Calculated properties

compound & space group & case & functional & remark & result & lab value \\
\hline
RhAuCu4 & No. 47 & +1.5% biaxial strain in the (001) plane & r2SCAN & - & lattice parameter a 2.804 angstrom; cell parameter along the b axis 3.441 angstrom; unit cell dimension c 8.160 angstrom; volumetric mass density 11.68 g/cm3; average nearest-neighbor distance 2.579 angstrom; distance from gold to the closest atom in its first coordination shell 2.670 angstrom & - \\
rock-salt zinc selenide & - & at 2 GPa & r2SCAN & - & lattice parameter a 5.275 angstrom; volumetric mass density 6.533 g/cm3; average nearest-neighbor distance 2.637 angstrom; distance from zinc to the closest atom in its first coordination shell 2.637 angstrom; longest Zn–X distance (X = first-shell neighbor) 2.637 angstrom; ΔV/V_0 -2.324 % & ZnSe (zincblende, F-43m) at ambient pressure: density = 5.27 g/cm³ \\
ordered CuS0.5Te0.5 & No. 160 & - & r2SCAN & - & lattice parameter a 3.772 angstrom; unit cell dimension c 60.27 angstrom; volumetric mass density 5.769 g/cm3; average nearest-neighbor distance 2.322 angstrom; distance from sulfur to the closest atom in its first coordination shell 2.194 angstrom; longest S–X distance (X = first-shell neighbor) 2.278 angstrom & - \\
MgY2 & No. 139 & - & r2SCAN & - & lattice parameter a 3.759 angstrom; unit cell dimension c 12.61 angstrom; volumetric mass density 3.767 g/cm3; average nearest-neighbor distance 3.281 angstrom; distance from yttrium to the closest atom in its first coordination shell 3.281 angstrom; longest Y–X distance (X = first-shell neighbor) 3.848 angstrom & - \\
antimony trisulfide (Sb2S3) & - & freestanding sheet, +1.6% uniaxial strain along a shortest lattice vector & r2SCAN & - & lattice parameter a 3.867 angstrom; cell parameter along the b axis 11.25 angstrom; average nearest-neighbor distance 2.492 angstrom; geometric thickness (center to center of the outermost atoms) 4.768 angstrom; distance from sulfur to the closest atom in its first coordination shell 2.423 angstrom; longest S–X distance (X = first-shell neighbor) 2.663 angstrom & - \\
BaCuTeF & P4/nmm & - & PBEsol & - & lattice parameter a 4.363 angstrom; unit cell dimension c 9.261 angstrom; volumetric mass density 6.547 g/cm3; average nearest-neighbor distance 2.637 angstrom & a = 4.43, c = 9.371 Å (cell quoted from ICSD entry 245624) \\
Ga5Al2Sb7 & No. 119 & -2.4% uniaxial strain along [001] & HSE06 & - & lattice parameter a 4.383 angstrom; unit cell dimension c 41.92 angstrom; volumetric mass density 5.177 g/cm3; average nearest-neighbor distance 2.653 angstrom; distance from antimony to the closest atom in its first coordination shell 2.651 angstrom; longest Sb–X distance (X = first-shell neighbor) 2.660 angstrom & - \\
TaMo3Se7Te & No. 156 & - & rev-vdW-DF2 & - & lattice parameter a 3.371 angstrom; unit cell dimension c 26.13 angstrom; volumetric mass density 7.420 g/cm3; average nearest-neighbor distance 2.574 angstrom & - \\
K3Na2AuO2Te & No. 115 & -2% biaxial strain in the (001) plane & HSE06 & - & lattice parameter a 5.032 angstrom; unit cell dimension c 9.318 angstrom; volumetric mass density 3.658 g/cm3; average nearest-neighbor distance 2.465 angstrom; distance from oxygen to the closest atom in its first coordination shell 1.996 angstrom; longest O–X distance (X = first-shell neighbor) 1.996 angstrom & - \\
C5FeO5 & No. 15 & at 6 GPa & HSE06+D3 & - & lattice parameter a 10.82 angstrom; cell parameter along the b axis 6.213 angstrom; unit cell dimension c 8.478 angstrom; volumetric mass density 2.417 g/cm3; average nearest-neighbor distance 1.198 angstrom; distance from iron to the closest atom in its first coordination shell 1.757 angstrom & C5FeO5 (C2/c): a = 11.71, b = 6.8, c = 9.28 Å (X-ray diffraction, on the paper's own axes) \\
BaPdZn3 & No. 221 & - & r2SCAN & - & lattice parameter a 4.891 angstrom; volumetric mass density 6.243 g/cm3; average nearest-neighbor distance 2.648 angstrom; distance from zinc to the closest atom in its first coordination shell 2.446 angstrom; longest Zn–X distance (X = first-shell neighbor) 2.446 angstrom & - \\
K2CuAgHf2S6 & No. 38 & - & r2SCAN & - & lattice parameter a 9.902 angstrom; cell parameter along the b axis 3.757 angstrom; unit cell dimension c 14.20 angstrom; volumetric mass density 5.025 g/cm3; average nearest-neighbor distance 2.535 angstrom & - \\
Ru2AgCu4 & No. 160 & +2.25% biaxial strain in the (0001) plane & r2SCAN & - & lattice parameter a 2.702 angstrom; unit cell dimension c 44.67 angstrom; volumetric mass density 9.954 g/cm3; average nearest-neighbor distance 2.569 angstrom; distance from ruthenium to the closest atom in its first coordination shell 2.603 angstrom; longest Ru–X distance (X = first-shell neighbor) 2.880 angstrom & - \\
FeNi5Pt & No. 44 & - & PBEsol & - & lattice parameter a 2.557 angstrom; cell parameter along the b axis 3.492 angstrom; unit cell dimension c 17.71 angstrom; volumetric mass density 11.43 g/cm3; average nearest-neighbor distance 2.436 angstrom & - \\
gupeiite (triiron silicide) & - & - & r2SCAN & - & lattice parameter a 5.619 angstrom; volumetric mass density 7.322 g/cm3; average nearest-neighbor distance 2.433 angstrom & a = 5.67 Å (gupeiite), density = 7.191 g/cm³ (single crystal, 293 K) \\
C16H8Br8GaS4Se8 & No. 15 & -1% uniaxial strain along [001] & r2SCAN+D3(BJ) & - & lattice parameter a 38.42 angstrom; cell parameter along the b axis 7.160 angstrom; unit cell dimension c 12.91 angstrom; volumetric mass density 3.303 g/cm3; average nearest-neighbor distance 1.565 angstrom; distance from carbon to the closest atom in its first coordination shell 1.089 angstrom & C16H8Br8GaS4Se8 (C2/c): a = 38.506, b = 7.214, c = 13.084 Å (293 K, X-ray diffraction, on the paper's own axes) \\
ScAgCr2O8 & No. 119 & - & HSE06 & - & lattice parameter a 7.041 angstrom; unit cell dimension c 6.060 angstrom; volumetric mass density 4.254 g/cm3; average nearest-neighbor distance 1.744 angstrom; distance from chromium to the closest atom in its first coordination shell 1.635 angstrom; longest Cr–X distance (X = first-shell neighbor) 1.638 angstrom & - \\
ScV2Ga4 & I4/mmm & - & r2SCAN & - & lattice parameter a 6.448 angstrom; unit cell dimension c 5.152 angstrom; volumetric mass density 6.601 g/cm3; average nearest-neighbor distance 2.596 angstrom & a = 6.432, c = 5.216 Å (experimental value quoted from Grin et al.) \\
Sr4Zn8SnGeSi6 & I-42m & at 5 GPa & r2SCAN & - & lattice parameter a 5.993 angstrom; unit cell dimension c 20.77 angstrom; volumetric mass density 5.492 g/cm3; average nearest-neighbor distance 2.604 angstrom; distance from zinc to the closest atom in its first coordination shell 2.374 angstrom; longest Zn–X distance (X = first-shell neighbor) 2.646 angstrom & - \\
CaLaIrZn & No. 38 & -1.5% uniaxial strain along [001] & r2SCAN & - & lattice parameter a 4.158 angstrom; cell parameter along the b axis 4.190 angstrom; unit cell dimension c 11.21 angstrom; volumetric mass density 7.423 g/cm3; average nearest-neighbor distance 2.827 angstrom; distance from calcium to the closest atom in its first coordination shell 3.079 angstrom & - \\
In3Ga4P4As3 & R3m & -4.5% biaxial strain in the (0001) plane & HSE06 & - & lattice parameter a 3.888 angstrom; unit cell dimension c 71.30 angstrom; volumetric mass density 5.189 g/cm3; average nearest-neighbor distance 2.410 angstrom; distance from gallium to the closest atom in its first coordination shell 2.351 angstrom; longest Ga–X distance (X = first-shell neighbor) 2.449 angstrom & - \\
molybdenum diselenide (MoSe2) & No. 187 & at 2 GPa & HSE06+D3 & - & lattice parameter a 3.241 angstrom; unit cell dimension c 19.56 angstrom; volumetric mass density 7.108 g/cm3; average nearest-neighbor distance 2.498 angstrom; distance from molybdenum to the closest atom in its first coordination shell 2.498 angstrom; longest Mo–X distance (X = first-shell neighbor) 2.499 angstrom & MoSe2 (hexagonal, P63/mmc) at ambient pressure: density = 6.9 g/cm³ (298 K) \\
calcium metavanadate (CaV2O6) & No. 12 & -2.4% biaxial strain in the (001) plane & r2SCAN & - & lattice parameter a 9.872 angstrom; cell parameter along the b axis 3.555 angstrom; unit cell dimension c 7.279 angstrom; volumetric mass density 3.174 g/cm3; average nearest-neighbor distance 1.775 angstrom; distance from vanadium to the closest atom in its first coordination shell 1.631 angstrom & CaV2O6 (C2/m): a = 10.049, b = 3.671, c = 7.033 Å (powder XRD, on the paper's own axes) \\
C16H30Si2 & P-1 & - & r2SCAN+D3(BJ) & doubtful: two programs disagree under rVV10 & lattice parameter a 6.209 angstrom; unit cell dimension c 8.815 angstrom & a = 6.363, b = 8.963, c = 9.157 Å (single crystal, 178 K, single-crystal X-ray diffraction, on the paper's own axes) \\
AgCdPS4 & No. 82 & - & r2SCAN & - & lattice parameter a 5.994 angstrom; unit cell dimension c 9.520 angstrom; volumetric mass density 3.685 g/cm3; average nearest-neighbor distance 2.190 angstrom & - \\
MgFePd6 & No. 123 & -1% biaxial strain in the (001) plane & PBEsol & - & lattice parameter a 3.827 angstrom; unit cell dimension c 7.815 angstrom; volumetric mass density 10.43 g/cm3; average nearest-neighbor distance 2.693 angstrom; distance from palladium to the closest atom in its first coordination shell 2.688 angstrom; longest Pd–X distance (X = first-shell neighbor) 2.782 angstrom & - \\
Ga2GeO5 & No. 58 & - & r2SCAN & - & lattice parameter a 8.131 angstrom; cell parameter along the b axis 8.297 angstrom; unit cell dimension c 5.863 angstrom; volumetric mass density 4.904 g/cm3; average nearest-neighbor distance 1.811 angstrom; distance from gallium to the closest atom in its first coordination shell 1.892 angstrom & density = 4.98 g/cm³ \\
PbZnSe2 & No. 59 & - & rev-vdW-DF2 & - & lattice parameter a 4.269 angstrom; cell parameter along the b axis 4.301 angstrom; unit cell dimension c 11.85 angstrom; volumetric mass density 6.573 g/cm3; average nearest-neighbor distance 2.700 angstrom & - \\
LaY2Ni4Zn2 & No. 12 & - & r2SCAN & - & lattice parameter a 9.731 angstrom; cell parameter along the b axis 4.144 angstrom; unit cell dimension c 8.165 angstrom; volumetric mass density 6.944 g/cm3; average nearest-neighbor distance 2.565 angstrom; angle between the a and c axes of the conventional cell 97.70 ° & - \\
Pb2Zn2SeTe3 & No. 115 & at 1.5 GPa & r2SCAN & - & lattice parameter a 4.314 angstrom; unit cell dimension c 14.32 angstrom; volumetric mass density 6.275 g/cm3; average nearest-neighbor distance 2.746 angstrom; distance from tellurium to the closest atom in its first coordination shell 2.625 angstrom; longest Te–X distance (X = first-shell neighbor) 3.070 angstrom & - \\
Sr2Pd2Al & Fdd2 & - & r2SCAN & - & lattice parameter a 10.42 angstrom; cell parameter along the b axis 15.70 angstrom; unit cell dimension c 6.049 angstrom; volumetric mass density 5.575 g/cm3; average nearest-neighbor distance 2.794 angstrom; distance from palladium to the closest atom in its first coordination shell 2.545 angstrom & a = 10.415, b = 15.582, c = 6.044 Å (293 K, diffraction, on the paper's own axes) \\
NiIr2Se4 & No. 12 & - & r2SCAN & - & lattice parameter a 12.34 angstrom; cell parameter along the b axis 3.735 angstrom; unit cell dimension c 6.437 angstrom; volumetric mass density 9.857 g/cm3; average nearest-neighbor distance 2.490 angstrom; angle between the a and c axes of the conventional cell 120.4 ° & - \\